Calculated properties

When ditantalum silicide (Ta$_2$Si) in I4/mcm (under biaxial strain of +2.4% in the (110) plane) is calculated with optB88-vdW, the volume per atom is 16.7 Å3/atom.
We ran PBEsol on Ti$_4$WRu$_3$ in P4/mmm and found that its volume per atom is 14.5 Å3/atom.
We ran PET-OMat-S (machine-learned potential) on Mg2NiAl3 in P63/mmc and found that its volume per atom is 16.4 Å3/atom.
We ran GFN1-xTB (tight binding) on fcc palladium ([110] axis strained uniaxially by +2.4%) and found that its volume per atom is 15.8 Å3/atom. Experiment gives unstrained Pd (Fm-3m) a volume of 14.75 Å³/atom (diffraction).
When Pt7Ni2 in P-31m (at 2.5 GPa) is calculated with HSEsol, the volume per atom is 14.1 Å3/atom.
When ferroelectric lithium metatantalate is calculated with r2SCAN+D3(BJ)-ATM, the volume per atom is 10.4 Å3/atom. When it is measured, the volume is 10.57 Å³/atom (293 K, diffraction).
When SbAlPAs in Cc is calculated with LDA, the volume per atom is 21.8 Å3/atom.
We ran SevenNet-0 (machine-learned potential) on NiSn in Pm$\bar{3}$m and found that its volume per atom is 16.3 Å3/atom. Experimentally, NiSn (P63/mmc) has a volume of 18.18 Å³/atom (diffraction).
When MgNiP in P4/nmm is calculated with PET-OMAD-S (machine-learned potential), the volume per atom is 13.9 Å3/atom.
When Y$_3$AuAl$_3$Si$_2$ in P$\bar{6}$2m is calculated with r2SCAN+SOC, the volume per atom is 19.7 Å3/atom.
We ran r2SCAN on Ba$_2$N$_2$Br in C2/c and found that its volume per atom is 25.0 Å3/atom.
When ScCuIn in F$\bar{4}$3m is calculated with HSE12s, the volume per atom is 20.8 Å3/atom.
When FrGaO$_2$ in I$\bar{4}$2d is calculated with r2SCAN, the volume per atom is 18.5 Å3/atom.
When ScSi$_2$NbO$_8$ in I$\bar{4}$m2 is calculated with PBEsol, the volume per atom is 10.4 Å3/atom.
We ran PBEsol on ordered Ba$_{0.5}$Ca$_{1.5}$Zn in P4mm and found that its volume per atom is 31.3 Å3/atom.
We ran r2SCAN+SOC on Ta$_5$Cu in Cmmm and found that its volume per atom is 17.0 Å3/atom.
We ran BEEF-vdW on bcc tantalum metal ([001] axis strained uniaxially by -1%) and found that its volume per atom is 18.3 Å3/atom. Experimentally, unstrained Ta (Im-3m) has a volume of 18.01 Å³/atom (diffraction).
We ran SOGGA on ordered Al$_{0.875}$In$_{0.125}$ in Fm$\bar{3}$m and found that its volume per atom is 17.2 Å3/atom.
When Cu$_2$ZnSiSe$_2$Te$_2$ in Fmm2 ([001] axis strained uniaxially by +1%) is calculated with r2SCAN, the volume per atom is 23.9 Å3/atom.
We ran PET-OMAD-S+D3(BJ) (machine-learned potential) on MgCd$_4$SeS$_4$ in I$\bar{4}$ and found that its volume per atom is 24.1 Å3/atom.
We ran r2SCAN on TiNiGa in P-62m and found that its volume per atom is 13.6 Å3/atom. Experimentally, it has a volume of 14.08 Å³/atom (diffraction).
We ran MACE-MPA-0 (machine-learned potential) on Y$_2$Ag$_4$GaSi$_3$ in Amm2 and found that its volume per atom is 19.1 Å3/atom.
When KBaBO$_3$ in C2/m is calculated with PBEsol, the volume per atom is 15.1 Å3/atom.
When TiNbCu in P4/nmm is calculated with vdW-DF2, the volume per atom is 16.7 Å3/atom.
When TaWSi$_2$As$_2$ in P4mm is calculated with MS-PBEl, the volume per atom is 15.6 Å3/atom.
When Na2RuZnC6N6 in Fm-3m is calculated with HSE06, the volume per atom is 18.6 Å3/atom.
We ran HSE06 on cubic CABB and found that its volume per atom is 37.1 Å3/atom.
We ran HSE06 on Zr$_4$Pd$_4$LiAg$_3$ in Imm2 and found that its volume per atom is 17.8 Å3/atom.
When Ga3AlN4 in P3m1 (+1.2% biaxial strain in the (0001) plane) is calculated with PET-MAD-S 1.6 (machine-learned potential), the volume per atom is 11.3 Å3/atom.
When BaPdCdGa in R3m is calculated with r2SCAN+SOC, the volume per atom is 26.5 Å3/atom.
We ran LDA on MgNi$_2$P$_2$ in Fmmm and found that its volume per atom is 12.8 Å3/atom.
We ran r2SCAN on CdBe$_3$Te$_4$ in Pmm2 and found that its volume per atom is 25.4 Å3/atom.